AgCaH₄Rb [I4mm, No. 107], fixed RbKCaH₄ cell / evGW0@r²SCAN / calculated minimum direct energy gap 4.156 eV
BN [F-43m], -0.5% uniaxial strain along [111] / PBE0-1/3 / calculated minimum direct energy gap 12.13 eV; vs experimental value: BN (hexagonal (layered), P63/mmc): smallest direct gap = 6.42 eV (film, 300 K, photocurrent excitation spectroscopy)
FI₂KSn [P2₁/m, No. 11], -3% (001) biaxial strain / DFT (LDA) / calculated minimum direct energy gap 2.616 eV
Bi₃ScSe₄Te₂ [Cm, No. 8] / HSE06+D3(BJ) / calculated minimum direct energy gap 1.244 eV
Cl₆NaV [R3̄, No. 148] / DFT (r2SCAN) / calculated minimum direct energy gap 1.116 eV
I₃Rb₂Tl [Immm, No. 71], +0.75% (001) biaxial strain / GW (G0W0 from HSE06) / calculated minimum direct energy gap 5.550 eV
RbZnP [P63/mmc], on the lattice of KZnP / WC / calculated minimum direct energy gap 1.095 eV
BrH₂I₃Tl₂ [Fmm2, No. 42], +1% (001) biaxial strain / hybrid DFT (HSE06) / calculated minimum direct energy gap 2.996 eV
CdSe₄SiTl₂ [I4̄2m, No. 121] / hybrid DFT (HSE06) / calculated minimum direct energy gap 1.415 eV
AlFBrI [R3m] / r²SCAN+D3(BJ) / calculated minimum direct energy gap 1.780 eV
B4 magnesium selenide, -1% (0001) biaxial strain / GW (G0W0 from r²SCAN) / calculated minimum direct energy gap 4.570 eV; vs experimental value: unstrained MgSe (zincblende, F-43m): band gap = 4.0 eV
Rb4Au4Se2TeS [Imm2] / hybrid DFT (HSE06) / calculated minimum direct energy gap 2.883 eV
Ag₂Se₃Si [P2₁/c, No. 14], -1.2% uniaxial strain parallel to [010] / r²SCAN50 / calculated minimum direct energy gap 4.448 eV
scandium orthotantalate (ScTaO₄) [P2₁/c, No. 14] / evGW0@r²SCAN / calculated minimum direct energy gap 4.471 eV
Sc2S2Te [Immm] / evGW0@PBEsol / calculated minimum direct energy gap 2.664 eV
zinc tin nitride (ZnSnN₂) [I4̄2d, No. 122], fixed ZnTiN₂ cell / hybrid DFT (HSE06) / calculated minimum direct energy gap 1.567 eV